{"compound": "V7Nd8SiO32", "space_group": "No. 23", "method": "r²SCAN", "remark": "4f moments left out; the magnetic order is undecided", "max. atomic moment [Bohr magnetons]": 0.18, "saturation magnetisation μ_0M_s [T]": 0.02, "ferromagnetic stabilization energy relative to the lowest competing magnetic order [meV per magnetic atom]": 0.0}
{"compound": "ordered MgTe0.5S0.5", "space_group": "No. 122", "method": "r²SCAN", "ρ [g/cc]": 3.12, "E_hull (compound itself excluded from the hull) [meV per atom]": 45, "E_coh per atom [eV per atom]": 3.49}
{"compound": "AuCa3", "space_group": "No. 62", "method": "r²SCAN", "V/N [Å³ per atom]": 33, "experiment": "volume 33.03 Å³/atom (diffraction)"}
{"compound": "BaCa2H5F", "space_group": "P321", "method": "r²SCAN", "ΔHf [eV per atom]": -1.2}
{"compound": "CuCaGe2O6", "space_group": "No. 15", "method": "r²SCAN+U+rVV10", "total magnetic moment per atom [μB/atom]": 0.0}
{"compound": "Fe3Zr", "space_group": "No. 166", "method": "r²SCAN", "V/N [Å³ per atom]": 14}
{"compound": "Nb2O3", "space_group": "No. 167", "system": "(0001) surface", "method": "r²SCAN", "E_surf [J/m²]": 0.8}
{"compound": "Ga2Si2O7", "space_group": "No. 14", "system": "carriers: electrons", "method": "HSE06 with spin-orbit coupling where it matters, over all directions", "electron effective mass m* [mₑ]": 0.43}
{"compound": "KMg3AlGe3O10(OH)F", "space_group": "P1", "method": "r²SCAN", "V/N [Å³ per atom]": 13}
{"compound": "MgHfS2", "space_group": "P63/mmc", "method": "r²SCAN", "K0 [GPa]": 114}
{"compound": "MgSiN2", "space_group": "No. 166", "method": "r²SCAN", "K0 [GPa]": 245, "experiment": "MgSiN2 (Pna21): bulk modulus 184 GPa (powder)"}
{"compound": "CaCu2TiO4", "space_group": "P2/c", "method": "r²SCAN", "ρ [g/cc]": 4.45, "E_hull (compound itself excluded from the hull) [meV per atom]": 66, "E_coh per atom [eV per atom]": 5.51}
{"compound": "Ga2S3", "space_group": "No. 36", "method": "r²SCAN+rVV10", "ΔHf [eV per atom]": -0.8, "experiment": "Ga2S3 (Cc): formation enthalpy -516.3 kJ/mol (298 K)"}
{"compound": "Zr5C3S2", "space_group": "No. 166", "method": "r²SCAN", "total magnetic moment per atom [μB/atom]": 0.0}
{"compound": "ErBeAl", "space_group": "P63mc", "method": "r²SCAN", "shear modulus μ [GPa]": 71, "elastic modulus (E) [GPa]": 166}
{"compound": "Zn3PtYSr2K", "space_group": "No. 156", "method": "r²SCAN", "V/N [Å³ per atom]": 33}
{"compound": "TaTlF6", "space_group": "No. 166", "method": "r²SCAN", "shear modulus μ [GPa]": 8, "elastic modulus (E) [GPa]": 21}
{"compound": "Sr3Ga3Ge2SbO14", "space_group": "P321", "method": "r²SCAN", "calculated electronic band gap [eV]": 3.9}
{"compound": "Th2CsAsP2", "space_group": "No. 164", "method": "HSE06 with spin-orbit coupling", "difference between the direct and fundamental band gaps (HSE06+SOC) [eV]": 0.13, "HSE06 band gap reduction due to spin-orbit coupling [eV]": 0.11}
{"compound": "WCaN2", "space_group": "No. 194", "method": "r²SCAN", "calculated electronic band gap [eV]": 0.3}
{"compound": "ScSCl", "space_group": "Pmmn", "method": "r²SCAN+rVV10", "ΔHf [eV per atom]": -2.3}
{"compound": "Cu3AsTe4", "space_group": "No. 31", "system": "(010) surface", "method": "RPBE", "energy of oxygen adsorption with the revised Perdew–Burke–Ernzerhof (RPBE) functional [eV]": 1.79}
{"compound": "orthorhombic SiS2", "method": "r²SCAN+rVV10", "V/N [Å³ per atom]": 24, "experiment": "volume 24.96 Å³/atom (diffraction)"}
{"compound": "RhCr2O6", "space_group": "No. 136", "system": "(110) surface", "method": "r²SCAN", "E_surf [J/m²]": 1.2}
{"compound": "Ga4Li3AsTe6", "space_group": "No. 146", "method": "HSE", "calculated electronic band gap [eV]": 1.8}
{"compound": "GaCo5Mn6", "space_group": "No. 65", "method": "r²SCAN", "shear modulus μ [GPa]": 100, "elastic modulus (E) [GPa]": 246}
{"compound": "Cd2Li3SbO6", "space_group": "No. 70", "system": "hydrogen at an interstitial site", "method": "the study of a defect in DD-RSH-CAM (with r²SCAN's lattice and size correction)", "formation energy of interstitial H⁺ with the Fermi level at the valence band maximum (DD-RSH-CAM, H2 gas reference) [eV]": -2.91}
{"compound": "ScGe", "space_group": "No. 63", "method": "GGA-PBEsol", "total magnetic moment per atom [μB/atom]": 0.0}
{"compound": "Ta2Mo2O11", "space_group": "R-3m", "method": "r²SCAN+rVV10", "shear modulus μ [GPa]": 29, "elastic modulus (E) [GPa]": 73}
{"compound": "CaNi3Zn8", "space_group": "I41/amd", "method": "r²SCAN", "K0 [GPa]": 100}
{"compound": "Mn4AgSe8", "space_group": "No. 216", "method": "r²SCAN", "ρ [g/cc]": 5.47, "E_hull (compound itself excluded from the hull) [meV per atom]": 15, "E_coh per atom [eV per atom]": 3.39, "density of states at the Fermi energy [per eV per atom]": 0.40}
{"compound": "ordered RbInTe1.5Se0.5", "space_group": "No. 42", "system": "(101) surface", "method": "r²SCAN+rVV10", "E_surf [J/m²]": 0.3}